Calculated properties

1. BaOSeZn (space group #63): r2SCAN+rVV10 G 37 GPa, Young's modulus 93 GPa
2. CSbTi₃ (space group #74): r2SCAN G 67 GPa, Young's modulus 176 GPa
3. AlIr₂O₆ (space group #150): r2SCAN G 129 GPa, Young's modulus 332 GPa
4. K2CdZnF6 (space group Fm-3m): r2SCAN G 29 GPa, Young's modulus 77 GPa
5. As₄SiTe₇ (space group #164): r2SCAN+rVV10 G 27 GPa, Young's modulus 65 GPa
6. Pm2RuGa3 (space group P63/mmc): r2SCAN G 57 GPa, Young's modulus 144 GPa
7. PbSiO4 (space group I-4): r2SCAN G 8 GPa, Young's modulus 20 GPa
8. Heusler Cu₂MnSn: r2SCAN G 30 GPa, Young's modulus 83 GPa
9. AlCMn₂ (space group #194): r2SCAN G 110 GPa, Young's modulus 271 GPa
10. mu-Fe₇Ta₆: r2SCAN G 103 GPa, Young's modulus 261 GPa [experiment: Young's modulus 269 GPa (nanoindentation)]
11. Bi₂O₂₁S₆ (space group #2): r2SCAN G 18 GPa, Young's modulus 45 GPa
12. MoO₆V₃ (space group #148): r2SCAN+U G 81 GPa, Young's modulus 216 GPa